Calculated properties

MACE-MPA-0 (machine-learned potential) gives FePt₃Pd₁₂ in P4/mmm, #123 (under an applied pressure of 5 GPa) a mean atomic volume of 15 Å³ per atom. HSE06+D3 predicts that MnO₃Cl in Cmc2₁, #36 has a mean atomic volume of 19 Å³ per atom. HSE06 hybrid DFT gives MgMnSe₂ in P4/mmm, #123 (under an applied pressure of 5 GPa) (remark: not the ground state) a mean atomic volume of 19 Å³ per atom. DFT (PBEsol) predicts that SnGe2C4Si in I-42m has a mean atomic volume of 12 Å³ per atom. DFT (PBEsol) gives MnPt7 in Cmmm (+1.5% biaxial strain in the (001) plane) a mean atomic volume of 15 Å³ per atom. Experimentally, unstrained SnS (Pnma) has a volume of 24.31 Å³/atom (diffraction). PET-MAD-S 1.6 (machine-learned potential) predicts that SnS in P2₁/m, #11 (+3% (010) biaxial strain) has a mean atomic volume of 26 Å³ per atom. Measurements on C26H12F2N2O4 (P21/c) at ambient pressure find a volume of 10.64 Å³/atom (295 K, diffraction). r2SCAN+D3(BJ)-ATM predicts that C₂₆H₁₂F₂N₂O₄ in P2₁/c, #14 (under an applied pressure of 2 GPa) has a mean atomic volume of 9 Å³ per atom. PET-OMat-S (machine-learned potential) gives ScGa₅B₂N₈ in P3m1, #156 a mean atomic volume of 11 Å³ per atom. When C4H6Cl10Si4 (P-1) is measured, the volume is 18.94 Å³/atom (293 K, diffraction). PET-OMAD-S+D3(BJ) (machine-learned potential) gives C4H6Cl10Si4 in P-1 a mean atomic volume of 18 Å³ per atom. DFT (PBEsol) predicts that Ba₂Cu₂BiAs in P6̄m2, #187 (under an applied pressure of 0.5 GPa) has a mean atomic volume of 27 Å³ per atom. optPBE-vdW gives Cd₄SnSe₂Te₃ in R3̄m, #166 a mean atomic volume of 28 Å³ per atom. MACE-MPA-0 (machine-learned potential) predicts that Ti5Mo in P-3m1 has a mean atomic volume of 17 Å³ per atom. r2SCAN meta-GGA gives SrPtO₃ in P6₃/mmc, #194 a mean atomic volume of 14 Å³ per atom. SevenNet-l3i5 (machine-learned potential) predicts that Ru₂Hf₂C₃ in C2/m, #12 has a mean atomic volume of 13 Å³ per atom. rev-vdW-DF2 predicts that ZrW2PtS8 in P3m1 has a mean atomic volume of 19 Å³ per atom. r2SCAN meta-GGA gives V₂MoGe₂ in P4/mbm, #127 a mean atomic volume of 14 Å³ per atom. Experimentally, Fe2TiO4 (Fd-3m) has a volume of 11.14 Å³/atom (diffraction). DFT (PBEsol) predicts that normal spinel Fe₂TiO₄ has a mean atomic volume of 11 Å³ per atom. DFT-LDA predicts that Mn₂Fe₃Al₄ in P3̄m1, #164 (under an applied pressure of 12 GPa) has a mean atomic volume of 11 Å³ per atom. MACE-MPA-0 (machine-learned potential) gives ZrCoGa₅ in P4/mmm, #123 a mean atomic volume of 16 Å³ per atom. GFN1-xTB (tight binding) gives Ti₂WMoS₈ in Pmm2, #25 (remark: doubtful: it relaxed to a cell whose proportions differ from the given one's by over 8%) a mean atomic volume of 17 Å³ per atom. HSE06 hybrid DFT predicts that chalcopyrite CuBSe₂ (under an applied pressure of 12 GPa) has a mean atomic volume of 15 Å³ per atom. PET-OMat-S (machine-learned potential) gives MoW₆Al in R3̄m, #166 a mean atomic volume of 16 Å³ per atom. DFT (PBEsol) gives Mg₄SnSiO₈ in P3m1, #156 (+1% [11̄00] uniaxial strain) a mean atomic volume of 11 Å³ per atom. MACE-MPA-0 (machine-learned potential) gives Ca2RuTaO6 in C2/m a mean atomic volume of 12 Å³ per atom.